crystal; space group; system; experimental value; functional; remark; result
MgNi2Cl6; C2/m; -; -; HSE06 hybrid DFT; -; largest on-site spin moment 1.682 Bohr magnetons
Cs3CrO8; I-42m; -; -; HSE06 hybrid DFT; -; largest on-site spin moment 1.153 Bohr magnetons
CsReF6; R-3m; -; -; DFT (PBEsol); -; largest on-site spin moment 0.899 Bohr magnetons
KNaMnCl6; C2; 120° magnetic spiral; -; PBE0; -; "largest on-site spin moment 3.068 Bohr magnetons; energy relative to the ferromagnetically initialized state 1.223 meV per Mn atom"
MgCoC4N4Se4; I-4; -; -; r2SCAN meta-GGA; -; largest on-site spin moment 2.553 Bohr magnetons
VIn3O6; R3; collinear AFM, moments changing sign from one (0001) plane to the next; -; r2SCAN meta-GGA; -; largest on-site spin moment 1.801 Bohr magnetons
Ba2SrRuO6; I4/m; -; -; HSE06 hybrid DFT; -; largest on-site spin moment 1.407 Bohr magnetons
Zr2FeAl3; P63/mmc; -; -; SOGGA11; "not the ground state; doubtful"; largest on-site spin moment 0.477 Bohr magnetons
FePO4; I41/a; under 6 GPa; FePO4 (Pnma): ordered moment 4.15 μB (for Fe, at 2 K, by neutron diffraction, on a powder); r²SCAN+rVV10; -; largest on-site spin moment 4.113 Bohr magnetons
CsIrF6; R-3m; uniaxial strain ε = +0.75% along [0001]; -; PBEsol+SOC; -; "largest on-site spin moment 0.691 Bohr magnetons; maximum absolute site-resolved orbital moment m_orb 0.267 Bohr magnetons"
NiTa2Cl12; P-1; uniaxial strain ε = -1.2% along [100]; -; DFT-LDA; -; largest on-site spin moment 1.346 Bohr magnetons
Ba3IrO6; C2/m; -; -; HSE06 hybrid DFT; -; largest on-site spin moment 1.721 Bohr magnetons
CdMoF6; R-3; -; -; AM05; -; largest on-site spin moment 1.678 Bohr magnetons
Rb2MgMnF6; Fm-3m; spins ferromagnetic; -; WC; -; largest on-site spin moment 4.450 Bohr magnetons
ScHfCoZn; P4mm; collinear AFM, moments changing sign from one (001) plane to the next; -; TASK; doubtful; largest on-site spin moment 1.339 Bohr magnetons
MgNiO2; Pmmm; -; -; TASK; -; largest on-site spin moment 1.550 Bohr magnetons